DFT results

Crystal; Space group; System; Theory; Remark; Result; observed
monoclinic Ta₂WO₈; Cm, no. 8; -; MS-PBEl; -; direction-averaged hole mass mh (harmonic mean) 2.540 m₀; -
rhombohedral BeZn₃S₄; R3m, no. 160; -; DFT (r2SCAN); -; "unit-cell parameter a 3.722 Å; cell length c 36.59 Å; density 3.783 g/cm³; average nearest-neighbor distance 2.245 Å; shortest Zn–X distance (X in the first shell) 2.305 Å; longest Zn bond length in the first coordination shell 2.328 Å"; -
chalcopyrite AgAlS2; I-42d; at 1 GPa; OFR2; -; V/N 20.5 Å³ per atom; AgAlS2 (I-42d) at ambient pressure: volume = 20.80 Å³/atom (diffraction)
monoclinic NaO₂Cl; C2/c, no. 15; -0.5% [001] uniaxial strain; DFT (r2SCAN); -; calculated Eg^dir 2.942 eV; -
trigonal Pt₂S₂SeTe; P3m1, no. 156; -; rev-vdW-DF2; without LO-TO splitting; highest Γ-point phonon frequency 311 cm-1; -
InAl3N3As; Pm; -; TM; doubtful: it includes the strain energy of another functional's geometry; enthalpy of formation -0.66 eV per atom; -
orthorhombic GeB; Iba2, no. 45; -; DFT (r2SCAN); -; V/N 13.3 Å³ per atom; -
CaIn4BiSb; Cm; -; BLYP; -; average DOS within approximately ±0.4 eV of the Fermi level 0.486 states/eV per atom; -
rhombohedral FeF₃; -; -; LAK; not the ground state; highest spin magnetic moment among all atomic sites 4.370 μB; ordered moment = 4.45 μB (rhombohedral, for Fe, neutron diffraction)
rhombohedral CdCN₂; R-3m, no. 166; -0.75% [1-100] uniaxial strain; DFT (PBEsol); -; V/N 13.1 Å³ per atom; unstrained CdCN2 (R-3m): volume = 13.10 Å³/atom (diffraction)
SrCa2SSe2; Immm; -2.4% biaxial strain in the (001) plane; hybrid DFT (HSE06); -; lowest zone-centre optic mode frequency (negative when imaginary) 111.0 cm-1; -
RhPt3Zn4; P4/mmm; +3% shear strain between [100] and [001]; DFT (PBEsol); without LO-TO splitting; highest Γ-point phonon frequency 241 cm-1; -
orthorhombic Ag₃NbS₂Te₂; Cmm2, no. 35; -; DFT (r2SCAN); -; CBM effective mass 1.06 m₀; -
cubic NbAgCo₄; F-43m, no. 216; -; HSEsol; doubtful; net magnetization 1.05 μB/atom; -
tetragonal Mg₅ZnSe; P4/mmm, no. 123; -; hybrid DFT (HSE06); without LO-TO splitting; highest Γ-point phonon frequency 266 cm-1; -
orthorhombic Fe₉SnSi₂; Immm, no. 71; -; DFT-LDA; doubtful: it includes the strain energy of another functional's geometry; enthalpy of formation -0.24 eV per atom; -